DFT results

Calculations on Mn<sub>2</sub>FePtNi<sub>4</sub> (space group Pmm2) with LDA yield a net magnetic moment μ of 1.19 μB per atom.
Calculations on BaCaTi<sub>2</sub>O<sub>6</sub> (space group P4/mmm) with PBE yield a volume of 12.4 A^3/atom.
With PBE, we obtain for NbCrCN (space group P3m1) ((11-20) biaxial strain, ε = +2%) a cell parameter a of 2.890 angstrom, a unit-cell edge length c of 5.634 angstrom, a ρ of 7.082 g/cm3, a mean distance to the closest neighbouring atom of 2.113 angstrom, a minimum first-shell coordination distance d<sub>min</sub> of Cr of 2.062 angstrom and a longest center-to-vertex distance in the Cr coordination polyhedron of 2.123 angstrom.
With r²SCAN+rVV10, we obtain for Sn<sub>2</sub>Si<sub>3</sub>C<sub>4</sub>Ge (space group Cm) ((001) biaxial strain, ε = +3%) (remark: doubtful: the k-mesh, or the interpolation on it, may be too coarse) an average DOS within approximately ±0.2 eV of the Fermi level of 0.079 states/eV per atom.
With PBEsol, we obtain for RhNiAl2 (space group P4/mmm) (-3.6% biaxial strain in the (001) plane) a cell parameter a of 2.825 angstrom, a unit-cell edge length c of 6.144 angstrom, a ρ of 7.301 g/cm3, a mean distance to the closest neighbouring atom of 2.503 angstrom, a minimum first-shell coordination distance d<sub>min</sub> of Al of 2.485 angstrom and a longest center-to-vertex distance in the Al coordination polyhedron of 3.187 angstrom.
With PBE, we obtain for Rb<sub>3</sub>K<sub>3</sub>Ag<sub>2</sub>O<sub>2</sub> (space group P-4m2) a Voigt–Reuss–Hill shear modulus of 9.68 GPa, an isotropic Young's modulus in the Voigt–Reuss–Hill (VRH) scheme of 24.00 GPa, a C<sub>11</sub> of 31.85 GPa, a C<sub>12</sub> of 7.15 GPa and a C<sub>13</sub> of 7.10 GPa.
Calculations on Na<sub>2</sub>YSe<sub>2</sub>F (space group Cmmm) with PBE yield a calculated E<sub>g</sub>^dir of 1.601 eV.
With SevenNet-0 (machine-learned potential), we obtain for alpha-Ta<sub>2</sub>C ((0001) biaxial strain, ε = +2%) (remark: without LO-TO splitting) a highest phonon wavenumber at q = 0 (without LO–TO splitting) of 553 cm^-1.
With LAK, we obtain for LaTiAl<sub>2</sub>O<sub>6</sub> (space group R32) (at a pressure of 7.5 GPa) an average DOS within approximately ±0.2 eV of the Fermi level of 0.251 states/eV per atom, an electron spin polarization in an energy window around E<sub>F</sub> of 100 % and a maximum local spin moment of 0.971 Bohr magnetons.
With PBEsol, we obtain for TiMo<sub>3</sub> (space group Cmmm) a transverse wave speed c<sub>T</sub> in a polycrystalline solid of 3.213 km s⁻¹ and a Debye temperature (elastic) of 431.0 K.
With PBE, we obtain for Fe2CoPt5Ni2 (space group P4mm) (+0.5% biaxial strain in the (100) plane) a unit-cell edge length c of 18.64 angstrom, a ρ of 15.27 g/cm3, a mean distance to the closest neighbouring atom of 2.669 angstrom, a minimum first-shell coordination distance d<sub>min</sub> of Pt of 2.642 angstrom, a longest center-to-vertex distance in the Pt coordination polyhedron of 2.727 angstrom and an out-of-plane strain normal to (100) of -0.325 %.
With LDA, we obtain for SnS2 (space group Fd-3m) a volume of 22.4 A^3/atom.
Calculations on Zn<sub>7</sub>HgSe<sub>6</sub>Te<sub>2</sub> (space group Amm2) with PET-OMAD-S (machine-learned potential) yield a volume of 24.5 A^3/atom.
Measurements on unstrained Cu2O (cuprite, Pn-3m) find a highest zone-centre phonon of 605 cm⁻¹ (single crystal, infrared reflectance with Kramers-Kronig transformation). Calculations on cuprite (Cu<sub>2</sub>O) ((111) biaxial strain, ε = -1.2%) with PET-OMAD-S (machine-learned potential) (remark: without LO-TO splitting) yield a highest phonon wavenumber at q = 0 (without LO–TO splitting) of 664 cm^-1.
With LDA, we obtain for In<sub>5</sub>P<sub>2</sub>As<sub>2</sub>Sb (space group R3m) an E<sub>f</sub> of -0.16 eV per atom.
Measurements on MoTe2 (P63/mmc) at ambient pressure find a volume of 24.96 Å³/atom (diffraction). With LDA, we obtain for 2H-MoTe<sub>2</sub> (space group P6<sub>3</sub>/mmc) (at a pressure of 1 GPa) a volume of 23.7 A^3/atom.
Calculations on PbSnSe<sub>2</sub> (space group R-3m) (under uniaxial strain of +2.4% in the [11-20] direction) with PBE yield a volume of 29.1 A^3/atom.
With LDA, we obtain for CrMnP<sub>2</sub> (space group P-3m1) an average DOS within approximately ±0.2 eV of the Fermi level of 0.570 states/eV per atom, an average electron speed at the Fermi level of 3.052 10⁵ m/s, an electron spin polarization in an energy window around E<sub>F</sub> of -4.41 % and a maximum local spin moment of 1.458 Bohr magnetons.
With rigid-ion Morse (force field), we obtain for Sn<sub>2</sub>GeSiO<sub>8</sub> (space group Cmmm) ((010) biaxial strain, ε = -0.5%) a volume of 10.3 A^3/atom.
With HSE06@PBE, we obtain for a sheet of PbZrBr6 an E<sub>vac</sub> − E<sub>VBM</sub> of 7.59 eV.
Calculations on Sn2STe (space group P4/mmm) (at 0.5 GPa) with MACE-MPA-0 (machine-learned potential) yield a volume of 28.8 A^3/atom.
Measurements on AlSb (F-43m) find a volume of 28.86 Å³/atom (diffraction). Calculations on zincblende AlSb with PET-OMat-S (machine-learned potential) yield a volume of 30.2 A^3/atom.
Calculations on WS<sub>2</sub> (space group R3m) with rSCAN (remark: doubtful: it includes the strain energy of another functional's geometry) yield an E − E_2H of 2.03 meV/atom.
With PBEsol, we obtain for SnSi7C8 (space group Pm) a calculated E<sub>gap</sub> of 1.42 eV.